cubic GaIn<sub>3</sub>Ir<sub>8</sub>Fe<sub>4</sub> (space group Pm-3m) by r2SCAN => volume 15 Å³ per atom
hexagonal PdUSb (space group P6<sub>3</sub>/mmc) by MACE-MPA-0 (machine-learned potential) => volume 21 Å³ per atom
rhombohedral Ga<sub>3</sub>Ni<sub>4</sub>Ge (space group R3) by PBEsol => volume 12 Å³ per atom
CdBiP (space group C2) by PBEsol => volume 27 Å³ per atom
orthorhombic CoFeB<sub>2</sub> (space group Amm2) by PBEsol => volume 8 Å³ per atom
cubic Ag<sub>15</sub>P<sub>4</sub>S<sub>16</sub>Cl<sub>3</sub> (space group I-43d), biaxial ε<sub>∥</sub> = -3%, (110) plane by PET-OMAD-S (machine-learned potential) (remark: doubtful: the cells may differ in a second way, such as a distortion that only some of them made, so their differences needn't come from the stated change) => volume 20 Å³ per atom [measured: unstrained Ag15P4S16Cl3 (I-43d): volume 21.49 Å³/atom (diffraction)]
tetragonal Ni<sub>2</sub>TiHfGe<sub>4</sub> (space group P4mm) by PBEsol => volume 15 Å³ per atom
rhombohedral BiAg<sub>3</sub>Rb<sub>2</sub>NaSb (space group R3m) by PBEsol => volume 33 Å³ per atom
tetragonal PdHf (space group P4/nmm), biaxial ε<sub>∥</sub> = -1.5%, (110) plane by PET-OMat-S (machine-learned potential) => volume 18 Å³ per atom
orthorhombic Pd<sub>3</sub>Pt<sub>3</sub>Zr<sub>2</sub> (space group Pmmm) by SevenNet-l3i5 (machine-learned potential) => volume 17 Å³ per atom
orthorhombic Br (space group Cmce) by rev-vdW-DF2 => volume 31 Å³ per atom [measured: volume 32.25 Å³/atom (80 K, diffraction)]
NpAl3 (space group Pm-3m) by SevenNet-0 (machine-learned potential) (remark: not the ground state) => volume 19 Å³ per atom
trigonal PtSSe (space group P3m1), pressure: 1.5 GPa by rev-vdW-DF2 => volume 19 Å³ per atom
monoclinic C<sub>13</sub>H<sub>10</sub>N<sub>4</sub>O<sub>5</sub> (space group C2), pressure: 0.5 GPa by PET-MAD-S 1.6+D3(BJ) (machine-learned potential) => volume 9 Å³ per atom [measured: C13H10N4O5 (C2) at ambient pressure: volume 9.89 Å³/atom (120 K, diffraction)]
cubic Pd<sub>12</sub>Cr (space group Im-3) by r2SCAN-L (remark: not the ground state) => volume 16 Å³ per atom
tetragonal BaNaOH (space group P4/nmm) by MACE-MPA-0 (machine-learned potential) => volume 18 Å³ per atom
tetragonal Rb<sub>2</sub>TeCl<sub>4</sub>Br<sub>2</sub> (space group I4/mmm) by r2SCAN => volume 32 Å³ per atom
AgZnIn2 (space group R-3m), +1.2% biaxial strain in the (0001) plane by r2SCAN => volume 21 Å³ per atom
tetragonal Ga<sub>3</sub>Fe (space group P4<sub>2</sub>/mnm), uniaxial strain ε = -1.5% along [100] by PBEsol => volume 15 Å³ per atom [measured: unstrained Ga3Fe (P42/mnm): volume 16.07 Å³/atom (diffraction)]
Mg2HgZnS4 (space group R3m), R3m order with 30% unlike pairs by PBEsol => volume 22 Å³ per atom
As (space group Pm-3m) by LDA => volume 19 Å³ per atom [measured: As (R-3m): volume 21.52 Å³/atom (299 K, diffraction)]
cubic CuZn<sub>3</sub>S<sub>4</sub> (space group P-43m) by SevenNet-0 (machine-learned potential) => volume 20 Å³ per atom
tetragonal Sn<sub>2</sub>Al<sub>4</sub>CoGd<sub>2</sub> (space group I4/mmm) by PBEsol => volume 20 Å³ per atom
orthorhombic AlNb<sub>3</sub>ZrN<sub>5</sub> (space group Imm2) by PET-OMat-S (machine-learned potential) => volume 11 Å³ per atom
tetragonal Mo<sub>5</sub>TiGe<sub>2</sub> (space group P-4m2), pressure: 8 GPa by PBEsol => volume 14 Å³ per atom
orthorhombic SnCdSb<sub>2</sub> (space group Amm2) by PBEsol => volume 34 Å³ per atom
UZr2O6 (space group C2/m) by PBEsol => volume 14 Å³ per atom
orthorhombic Pd<sub>11</sub>Mn (space group Immm), biaxial ε<sub>∥</sub> = +0.8%, (001) plane by PBEsol (remark: not the ground state) => volume 15 Å³ per atom
WFeB2 (space group Pnma), +1% uniaxial strain along [001] by r2SCAN => volume 9 Å³ per atom
tetragonal Ni<sub>2</sub>Rh<sub>5</sub>Re (space group I4/mmm) by PET-OMat-S (machine-learned potential) => volume 13 Å³ per atom
triclinic ordered Zn<sub>0.5</sub>Cd<sub>0.5</sub>P<sub>4</sub> (space group P-1) by PET-MAD-S 1.6 (machine-learned potential) => volume 19 Å³ per atom
tetragonal PdZr (space group P4/nmm) by rev-vdW-DF2 => volume 19 Å³ per atom